Simulation summary

According to r²SCAN, Co2NiGe3 in Cmmm has a volume of 13.6 Å³ per atom.
At the the study of doping limits (r2SCAN, against HSE06's band edges) level, TiSi5N8 in Pm shows a p-type doping limit above the valence-band top of -0.09 eV and a n-type doping limit below the conduction-band bottom of -0.39 eV.
At the r2SCAN+rVV10 level, ScNbC2 in R-3m shows a net magnetic moment of 0.00 μB per atom.
At the r2SCAN+U level, MnPt2O6 in Pnnm shows a net magnetic moment of 0.33 μB per atom.
According to r²SCAN, Ho2Ge2O7 pyrochlore has a shear modulus of 128 GPa and a Young's modulus of 323 GPa.
According to r2SCAN+rVV10, Hf7N8 in R-3m has a shear modulus of 132 GPa and a Young's modulus of 338 GPa.
According to r²SCAN, Pt2In3 in P-3m1 has a net magnetic moment of 0.00 μB per atom.
At the r2SCAN+rVV10 level, W(NH3)O3 in P1 shows a volume of 9.4 Å³ per atom.
At the r²SCAN level, α-La2S3 shows a shear modulus of 35 GPa and a Young's modulus of 90 GPa.
At the r²SCAN level, the (110) surface plane of Ca4ScGaAl2O10 in P2_1/c shows a surface energy of 1.39 J/m².
Experiment gives BiTaO4 (Pnna) a volume of 13.72 Å³/atom (diffraction). At the HSE06 level, orthorhombic BiTaO4 shows a volume of 13.9 Å³ per atom.
At the HSE06 level, Ba2YBiO6 in R-3 shows a formation energy of -2.47 eV per atom.